Compound  Symmetry  Case  expt.  Theory  Remark  Result
Be2ZnCdO4  Pm  -0.5% uniaxial strain along [100]  -  PBE  -  m_e* 0.32 m_0
tetragonal copper(II) sulfide  P42/mmc  -  CuS (P63/mmc): volume = 16.82 Å³/atom (55 K, diffraction)  PBEsol  -  cell volume per atom 17.6 A^3/atom
hexagonal InCoNi  P63/mmc  -  -  PBEsol  -  D(E) averaged from about 0.2 eV below to about 0.2 eV above E_F 1.293 states/eV per atom; spin polarisation of the electronic states near the Fermi level -48.61 %; largest local spin magnetic moment μ_spin 0.819 Bohr magnetons
GaInTe2  -  freestanding sheet  -  r2SCAN  doubtful  IP 5.64 eV
hexagonal NbCrS4  P-6m2  -  -  rVV10  doubtful  bulk modulus B 53 GPa
alpha-lithium metaborate  -  biaxially strained by -0.5% in the (001) plane  unstrained LiBO2 (P21/c): optical gap = 7.56 eV (vacuum-UV transmission cutoff)  GLLB-SC  -  calculated energy band gap 9.67 eV
tetragonal Cu7Ag2Ni3  P-4m2  -  -  PBEsol  -  D_calc 9.711 g/cm^3; mean nearest-neighbor separation 2.521 Å; cell parameter a 3.628 Å; lattice parameter c 10.87 Å; average of the 12 shortest interatomic distances from the Ni site 2.565 Å
tetragonal CuNaTe  P4/nmm  -  volume = 22.73 Å³/atom (diffraction)  PET-OMAD-S (machine-learned potential)  -  cell volume per atom 22.1 A^3/atom
tetragonal MoZnCa2O6  I4/m  -  -  MACE-MPA-0 (machine-learned potential)  without LO-TO splitting  maximum zone-center phonon frequency (no LO-TO splitting) 786 1/cm
orthorhombic Hf2SrBaO6  Pmm2  biaxially strained by +2% in the (100) plane  -  PBEsol  -  m_e* 0.52 m_0
rhombohedral GeSi7C8  R3m  uniaxial strain ε = -1% along [0001]  -  PBE  -  cell volume per atom 10.6 A^3/atom
tetragonal Ge2CO2  I-4m2  biaxially strained by +1% in the (001) plane  -  LDA  -  cell volume per atom 11.5 A^3/atom